DFT results

BLYP gives tetragonal ordered Mg₀.₂Cd₀.₈S₀.₂Te₀.₈ (I4̄m2) (remark: doubtful: it includes the strain energy of another functional's geometry) a heat of formation of -0.62 eV/atom.

PBEsol+DMFT predicts that tetragonal Mn₃Rh (P4̄m2) has a maximum dynamically screened moment of a d shell in the paramagnetic state of 1.725 μB, a max. instantaneous d moment of 2.635 μB and a quasiparticle mass enhancement factor m*/mb of 3.682.

DFT (PBEsol) predicts that tetragonal FeTlAl (I4mm) (remark: doubtful) has a lattice parameter c of 9.712 angstrom.

HSE06 hybrid DFT predicts that hexagonal RbPbBi (P6₃mc) ((112̄0) plane strained biaxially by +2%) has a calculated smallest direct gap of 0.531 eV, a strain energy of 3.187 meV/atom and a mean in-plane stress σ∥ (positive = tensile) of 0.611 GPa.

OFR2 gives tetragonal ordered Hf₁.₅Ti₁.₅Ni₂Zn (I4/mmm) (I4/mmm ordering, 100% unlike pairs) an electronic density of states near the Fermi level (within about 0.4 eV) of 1.136 states/eV per atom.

Measurements on As2O3 (isotropic, octahedral form, Fd-3m) find a refractive index of 1.755 (at 589 nm, made by sublimation). HSE06+BSE predicts that rhombohedral As₂O₃ (R3m) has a n(589 nm) with excitonic effects of 2.023.

r2SCAN meta-GGA gives LiCa2AgCl6 (R3) (at 2 GPa) a median energy of optical transitions of 9.835 eV.

HSE06 hybrid DFT gives tetragonal AgPbOBr (P4/nmm) (remark: doubtful: it includes the strain energy of another functional's geometry) a heat of formation of -0.75 eV/atom.

PBEsol+D3(BJ) gives monoclinic ordered In₀.₂₅Ga₀.₇₅P₀.₅As₀.₅ (Cm) a calculated bandgap of 0.61 eV.

rev-vdW-DF2 gives Ca3SnO5 (I4/mcm) a harmonic mean of the directional hole effective masses of 1.931 mₑ.

vdW-DF-cx predicts that triclinic C₆H₁₂S₂ (P1̄) (1.5 GPa) has a calculated smallest direct gap of 2.173 eV.

HISS predicts that orthorhombic TaZr₂Ru₄Ge₂Si₂ (Immm) has an electronic density of states near the Fermi level (within about 0.4 eV) of 0.287 states/eV per atom.

HSE06 hybrid DFT predicts that orthorhombic Li₂Ba₂BiSb (Imma) ((001) plane strained biaxially by -1%) has an average volume per atom of 31.3 Å³/atom.

DFT (PBEsol) gives orthorhombic ordered LaHg₃Si₀.₅Ge₀.₅ (Amm2) an average volume per atom of 23.3 Å³/atom.

BLYP gives La4PdAg3 (Pmm2) an electronic density of states near the Fermi level (within about 0.2 eV) of 1.028 states/eV per atom.

DFT (PBEsol) predicts that monoclinic Fe₂IrRh₃Pt₃ (Cm) ((010) plane strained biaxially by +1.5%) (remark: not the ground state) has an average volume per atom of 13.9 Å³/atom.

Experiment gives CrSi2 (P6222) a smallest direct gap of 0.67 eV (optical absorption). HSE06 hybrid DFT gives hexagonal CrSi₂ a calculated smallest direct gap of 1.633 eV.

HSE06 hybrid DFT gives C15 ZrCo₂ a lowest optical phonon frequency at Γ (imaginary shown as negative) of 88.90 cm-1.

PET-OMAD-S (machine-learned potential) predicts that triclinic CuAg₃C₄N₄S₄ (P1) has a heat of formation of 0.26 eV/atom.

PET-OMAD-S (machine-learned potential) predicts that monoclinic Sr₄Mg₄Ga₃Sn (Pm) has a heat of formation of -0.39 eV/atom.

SevenNet-l3i5 (machine-learned potential) gives MnRh2Cd4 (P4/mmm) (on the lattice of MnRh2Ga4) a C44 of 49.30 GPa, a VRH Poisson's ratio of 0.438, a polycrystalline P-wave velocity of 4.428 km s⁻¹, a speed of sound (shear waves, polycrystal) of 1.467 km s⁻¹ and a Debye temperature derived from elastic moduli of 200.6 K.

r2SCAN meta-GGA predicts that FeCo4Pd (P6/mmm) has a heat of formation of 0.01 eV/atom.

HSE06 hybrid DFT gives orthorhombic CsHg₂AlTe₄ (I222) an average volume per atom of 41.1 Å³/atom.

r2SCAN meta-GGA predicts that orthorhombic Zr₂VN₃ (Immm) (uniaxially strained by +0.5% along [100]) has an electronic density of states near the Fermi level (within about 0.2 eV) of 0.344 states/eV per atom, a spin polarization near EF of 30.74 % and a largest local magnetic moment (spin contribution) of 1.964 μB.

r2SCAN meta-GGA predicts that triclinic VMo₃Au₂ (P1) has an average volume per atom of 15.8 Å³/atom.

r2SCAN meta-GGA gives trigonal AuCo₅Sn₆ (P3̄m1) a heat of formation of 0.03 eV/atom.

Measurements on FePd3 (atomically ordered cubic (Cu3Au type), Pm-3m) find a bulk modulus of 188 GPa (single crystal, high-pressure single-crystal neutron diffraction). MACE-MPA-0 (machine-learned potential) gives tetragonal FePd₃ (I4/mmm) a compression modulus of 170 GPa.

r2SCAN meta-GGA predicts that Sn2Cd3SeTe4 (Cm) has an average volume per atom of 36.2 Å³/atom.

In the lab, unstrained Mg2Ge (cubic, Fm-3m) shows a density of 3.09 g/cm³. HSE06 hybrid DFT predicts that antifluorite Mg₂Ge (uniaxially strained by -1% along [001]) has a mass per unit volume of 3.134 g cm⁻³, an avg. NN distance rNN of 2.753 angstrom, a shortest Mg–neighbor distance in the first coordination shell of 2.753 angstrom, a longest center-to-vertex distance in the Mg coordination polyhedron of 2.753 angstrom and a mean transverse normal strain of 0.101 %.

PET-OMat-S (machine-learned potential) gives triclinic Zr₃Au₃Zn₃Al₂Ga (P1̄) a compression modulus of 109 GPa.

rVV10 gives triclinic C₁₈H₄F₄N₄Se₄ (P1̄) (at the lattice parameters of C₁₈H₄F₄N₄S₄) a calculated smallest direct gap of 1.269 eV.

HSE06 hybrid DFT gives monoclinic TiNb₄ (C2/m) (uniaxially strained by +1.6% along [100]) an average volume per atom of 17.8 Å³/atom.